Computed values

AuAgZn2 [Fm-3m], +0.8% biaxial strain in the (001) plane by DFT-PBE → D(E) averaged from about 0.2 eV below to about 0.2 eV above E$_{F}$ 0.234 states/eV per atom, average electron speed at the Fermi level 14.35 10⁵ m/s, mean in-plane normal stress in the tension-positive convention -0.199 GPa
Ca$_{2}$TeSe [P4/mmm] by MACE-MPA-0 (machine-learned potential) → V/N 29.8 Å^3/atom
kotulskite (palladium monotelluride) by DFT (r2SCAN) → D(E) averaged from about 0.2 eV below to about 0.2 eV above E$_{F}$ 0.492 states/eV per atom, average electron speed at the Fermi level 5.900 10⁵ m/s
InGaTe$_{2}$ [I4/mcm], [001] axis strained uniaxially by +1.6% by DFT-PBE → strain-induced change in total energy 1.172 meV/atom, uniaxial stress σ (positive in tension) 0.823 GPa
CaCdCl$_{4}$ [C2/m] by DFT (r2SCAN) → m$_{e}$* 0.49 m0
InAlO$_{3}$ [P6$_{3}$/mmc], (0001) plane strained biaxially by -0.75% by DFT (r2SCAN) → calculated bandgap energy 3.09 eV
NaLaMn2O6 [P4/mmm], +0.8% uniaxial strain along [110] by DFT-PBEsol (remark: not the ground state) → V/N 10.7 Å^3/atom
WSiC$_{2}$ [P3m1], (0001) plane strained biaxially by -0.75% by DFT-PBEsol → D(E) averaged from about 0.4 eV below to about 0.4 eV above E$_{F}$ 0.335 states/eV per atom, strain-induced change in total energy 1.963 meV/atom, mean in-plane normal stress in the tension-positive convention -3.568 GPa
Ti$_{6}$BSi$_{2}$ [P$\bar{6}$2m], [1$\bar{1}$00], [0001] shear strain component = +3% by DFT (r2SCAN) → DOS at E$_{F}$ 0.529 states/eV per atom, strain-induced change in total energy 5.221 meV/atom, shear stress σ$_{s}$ 3.828 GPa
Na$_{2}$YMnF$_{7}$ [Imma] by PBE+U → unit cell dimension a 7.865 angstrom, cell parameter along the b axis 11.07 angstrom, cell length c 7.881 angstrom
HfNbO4 [Pmmn, no. 59] by MACE-MPA-0 (machine-learned potential) → lowest optical phonon frequency at Γ (imaginary shown as negative) -137.4 1/cm
PtPdNi2Ge4 [Pm], -0.75% uniaxial strain along [010] by DFT-PBEsol → unit cell dimension a 5.494 angstrom, cell parameter along the b axis 3.528 angstrom, cell length c 6.019 angstrom, ρ$_{calc}$ 10.10 g/cm3, mean nearest-neighbor separation 2.387 angstrom, shortest Pt nearest-neighbour distance 2.490 angstrom
Y3AlN4 [R-3m], on the lattice of Y3ScN4 by hybrid DFT (HSE06) → calculated direct gap E$_{g}$,dir 2.304 eV
InGaAs$_{2}$ [R3m], lattice fixed to that of InGaSb$_{2}$ by DFT-PBE (remark: without LO-TO splitting) → highest Γ-point phonon frequency 175 1/cm
In$_{2}$Ga$_{2}$P$_{3}$As [Pmm2], [100] axis strained uniaxially by +1% by DFT (LDA) → calculated direct gap E$_{g}$,dir 0.509 eV
TaWMoS$_{6}$ [P3m1], +1.5% biaxial strain parallel to (0001), zero out-of-plane strain by DFT (r2SCAN) → D(E) averaged from about 0.2 eV below to about 0.2 eV above E$_{F}$ 0.261 states/eV per atom
CrWN$_{2}$ [P6$_{3}$/mmc] by WC (remark: doubtful) → D(E) averaged from about 0.4 eV below to about 0.4 eV above E$_{F}$ 0.630 states/eV per atom
In$_{2}$Al$_{3}$N$_{2}$As$_{3}$ [R3m] by DFT-PBEsol → V/N 19.4 Å^3/atom
Si$_{2}$TeS$_{3}$ [C2] by AM05 → formation energy per atom -0.46 eV/atom
NbW3Se5Te3 [Cm], +2% biaxial strain in the (100) plane by PBE+D3(BJ) → longest Te–neighbour distance in the first coordination sphere 2.732 angstrom, out-of-plane strain ε$_{⊥}$ for the (100) orientation -1.068 %
boron monoarsenide, freestanding sheet by DFT-PBEsol → ionization energy 4.97 eV
AlGaN2 [P3m1] by PET-OMAD-S (machine-learned potential) → lowest optical phonon frequency at Γ (imaginary shown as negative) 173.7 1/cm
Mg$_{2}$SSe [P3m1], at 6 GPa by PET-OMat-S (machine-learned potential) → V/N 22.6 Å^3/atom
rutile-type ZrO2 [P42/mnm], +1.2% biaxial strain in the (001) plane by PET-MAD-S 1.6 (machine-learned potential) (remark: without LO-TO splitting) → highest Γ-point phonon frequency 754 1/cm [experimental value: unstrained ZrO2 (monoclinic, P21/c): highest zone-centre phonon 757 cm⁻¹ (highest Raman-active mode, Raman spectroscopy)]
PbGe$_{3}$ [P$\bar{6}$m2] by DFT-PBE → D(E) averaged from about 0.2 eV below to about 0.2 eV above E$_{F}$ 0.169 states/eV per atom
Ni3As2O8 [Cmce] by DFT (r2SCAN) → maximum site-projected spin moment 1.690 Bohr magnetons
BePbF$_{4}$ [Pnma] by DFT (r2SCAN) (remark: doubtful) → harmonic mean of the directional hole effective masses 2.183 m0
WMoO4 [P-6m2], -2% biaxial strain in the (0001) plane by optB88-vdW → harmonic mean of the directional hole effective masses 0.523 m0, strain-induced change in total energy 20.05 meV/atom, mean in-plane normal stress in the tension-positive convention -14.55 GPa
zirconium silicon telluride [P4/nmm], (100) plane strained biaxially by +1% by DFT (LDA) → V/N 20.3 Å^3/atom [experimental value: unstrained ZrSiTe (P4/nmm): volume 21.58 Å³/atom (diffraction)]
Nb2SeS [P-6m2] by DFT-PBE → D(E) averaged from about 0.2 eV below to about 0.2 eV above E$_{F}$ 0.751 states/eV per atom, average electron speed at the Fermi level 4.496 10⁵ m/s
Ni$_{3}$Sn$_{2}$Bi$_{2}$ [Cm] by MACE-MPA-0 (machine-learned potential) → shear modulus (VRH average) 32.78 GPa, aggregate Young's modulus Y (VRH) 86.36 GPa, VRH Poisson's ratio 0.318, longitudinal sound velocity v$_{l}$ (polycrystalline) 3.516 km s⁻¹, polycrystalline shear wave velocity 1.819 km s⁻¹, Debye temperature from elastic wave velocities 223.7 K
VCoSi [F-43m], +3% uniaxial strain along [001] by DFT-PBEsol → lowest optical phonon frequency at Γ (imaginary shown as negative) 281.9 1/cm